According to PET-OMat-S (machine-learned potential), Cu1 Gd1 Sb1 (P63/mmc, hexagonal) has a bulk modulus of 70 GPa. At the EAM (force field) level, L12-ordered NiPd3 (cell parameters taken from Al3Ni) shows a bulk modulus of 113 GPa. According to PET-MAD-S 1.6 (machine-learned potential), SnMgSeTe (P3m1) has a bulk modulus of 30 GPa. According to PET-OMAD-S+D3(BJ) (machine-learned potential), Al1 Ga2 Sb3 (P3m1, trigonal) has a bulk modulus of 54 GPa. At the PET-OMAD-S (machine-learned potential) level, YSc2InN4 (Pmm2) shows a bulk modulus of 180 GPa. According to r2SCAN, Ga2 Li1 Pt1 (Fm-3m, cubic) has a bulk modulus of 117 GPa. At the MACE-MPA-0 (machine-learned potential) level, As5 In6 P1 (P3m1, trigonal) shows a bulk modulus of 55 GPa. At the MACE-MPA-0+D3(BJ) (machine-learned potential) level, Ge1 O6 Sn1 Zn2 (R3, rhombohedral) shows a bulk modulus of 162 GPa. According to GFN1-xTB (tight binding), Ga8P7Sb (Cm) has a bulk modulus of 66 GPa. At the PBE+D3(BJ) level, Al2TeSe (R3m) shows a bulk modulus of 28 GPa. According to PBE, bcc Li has a bulk modulus of 14 GPa. Experiment gives Li (Im-3m) a bulk modulus of 11.1 GPa (polycrystal, 295 K, ultrasonic pulse-echo). According to PBE, Pb1 S1 (P63/mmc, hexagonal) has a bulk modulus of 53 GPa. As measured, Pb1 S1 (galena, Fm-3m) has a bulk modulus of 59.3 GPa.